Calculated properties

Compound & Space group & Case & Functional & Remark & Result & expt. \\
\hline
trigonal Bi$_2$Cl$_3$Cs$_3$I$_6$ & P-3m1 & - & vdW-DF2 & - & mean atomic volume 46.2 Å3/atom & - \\
cubic Rh$_3$Sc & Pm-3m & - & DFT-HSE06 & - & magnetization M 0.00 μ_B/atom & - \\
orthorhombic Ba$_2$GdInSe$_5$ & Cmc2$_1$ & - & RPBE & - & enthalpy of formation -1.60 eV per atom & - \\
cubic SrF2 & Fm-3m & - & PET-MAD, Reuss's bound at 300 K, on a structure that the potential relaxed and DFT didn't & - & bulk modulus 69 GPa & bulk modulus = 70.09 GPa (fluorite, 298 K, isothermal, ultrasonic pulse) \\
tetragonal Au$_2$Tm & I4/mmm & - & DFT-PBE & - & mean atomic volume 20.5 Å3/atom & volume = 19.69 Å³/atom (diffraction) \\
monoclinic chromium(II) fluoride & P2$_1$/c & - & revPBE+D3 & D3 may have made this false & mean atomic volume 13.4 Å3/atom & volume = 12.96 Å³/atom (diffraction) \\
tetragonal Ag$_5$CsTe$_3$ & P4$_2$/mnm & - & B3LYP & - & a-axis lattice constant 15.371 angstrom; c 4.848 angstrom & a = 14.672, c = 4.601 Å (diffraction) \\
cubic vanadium & Im-3m & - & r2SCAN+D4 & - & mean atomic volume 13.2 Å3/atom & volume = 13.86 Å³/atom (diffraction) \\
tetragonal dimolybdenum nitride & I4$_1$/amd & - & vdW-DF3-opt2 & - & second-order elastic constant C$_{33}$ 404 GPa; second-order elastic constant C$_{44}$ 56.1 GPa; second-order elastic constant C$_{66}$ 153 GPa & - \\
orthorhombic silver chromate & Pnma & - & vdW-DF3-opt2 & - & a-axis lattice constant 9.972 angstrom; b-axis length 6.919 angstrom; c 5.551 angstrom & a = 10.063, b = 7.029, c = 5.54 Å (on the paper's own axes) \\
hexagonal Ga$_3$Ge$_2$Nd$_3$O$_{10}$S$_3$ & P-62c & - & rev-vdW-DF2 & - & mean atomic volume 15.4 Å3/atom & - \\
alpha-beryllium oxide & - & - & optB88-vdW & without LO-TO splitting & ω$_{max}$(Γ) 878 cm⁻¹ & highest zone-centre phonon = 1097 cm⁻¹ (bromellite, Raman) \\
CePt2 & Fd-3m & - & PBE+D3 & - & Ce spin moment 0.70 μB & - \\
YSAG (yttrium scandium aluminum garnet) & - & - & DFT-r2SCAN & - & a-axis lattice constant 12.333 angstrom & a = 12.324 Å \\
hexagonal perovskite Ba$_3$MgO$_9$Sb$_2$ & - & - & r2SCAN+D3 & - & ε$_s$ 16.4 & static permittivity = 21.5 (ceramic, at 5.1 GHz) \\
B1 yttrium nitride & - & - & DFT-r2SCAN & - & enthalpy of formation -1.96 eV per atom & formation enthalpy = -71.5 kcal/mol (fcc, 298 K) \\
K2NiF4-type Ba$_2$S$_4$Zr & - & on the r2SCAN+rVV10 structure & PBE0 & - & calculated energy band gap 2.03 eV & - \\
perovskite europium manganite & - & - & r2SCAN+rVV10 & - & magnetization M 0.57 μ_B/atom & - \\
CrB-type yttrium monosilicide & Cmcm & - & vdW-DF3-opt2 & - & enthalpy of formation -0.89 eV per atom & formation enthalpy = -135 kJ/mol, or -0.698 eV/atom (298 K) \\
orthorhombic La$_3$LuSe$_6$ & Pnnm & on the r2SCAN+rVV10 structure & PBE0 & - & calculated energy band gap 1.66 eV & band gap = 1.26 eV (powder, diffuse reflectance) \\
calciotantite (CaO$_{11}$Ta$_4$) & - & - & DFT-r2SCAN & - & enthalpy of formation -3.21 eV per atom & - \\
monoclinic gold(III) chloride & P2$_1$/c & - & revPBE+D3 & - & calculated energy band gap 1.15 eV & - \\
defect chalcopyrite mercury indium selenide & - & - & DFT-HSE06 & - & calculated direct gap E$_g$^dir 1.49 eV & band gap = 1.45 eV \\
titanium silicon carbide MAX phase & - & - & r2SCANh & - & magnetization M 0.00 μ_B/atom & - \\
Pd2ZrSn & Fm-3m & - & OFR2 & - & a-axis lattice constant 6.560 angstrom & a = 6.561 Å (cubic MnCu2Al-type full Heusler, 300 K, powder XRD) \\
CoPt3 & Pm-3m & - & vdW-DF3-opt2 & - & mean atomic volume 14.4 Å3/atom & volume = 14.06 Å³/atom (diffraction) \\
ilmenite nickel titanate & R-3 & - & DFT-r2SCAN & without LO-TO splitting & ω$_{max}$(Γ) 695 cm⁻¹ & highest zone-centre phonon = 705 cm⁻¹ (powder, Raman spectroscopy) \\
orthorhombic cadmium antimonide & Pbca & - & r2SCAN+rVV10 & - & cohesive energy 2.14 eV per atom & - \\
orthorhombic strontium azide & Fddd & - & HSEsol & - & mean atomic volume 14.5 Å3/atom & - \\
tetragonal MnNi & P4/mmm & - & MS2 & - & a-axis lattice constant 2.560 angstrom; c 3.519 angstrom & a = 2.61, c = 3.49 Å (diffraction) \\
gillespite I (BaFeO$_{10}$Si$_4$) & - & - & DFT-r2SCAN & - & mean atomic volume 14.4 Å3/atom & volume = 14.19 Å³/atom (diffraction) \\
ZnAl2O4 spinel & Fd-3m & - & DFT-HSE06 & - & calculated direct gap E$_g$^dir 5.95 eV & - \\